mawsonite Cu6Fe2SnS8: theory against experiment

Density. Calculations give 4.73 g/cm³ with r2SCAN and 4.67 g/cm³ with PBE. Measurements give 4.65 g/cm³ (mawsonite, X-ray density, X-ray diffraction) and 4.66 g/cm³ (mawsonite).

Volume. Calculations give 17.93 Å³/atom with r2SCAN and 18.16 Å³/atom with PBE. Experiment gives 18.22 Å³/atom (diffraction).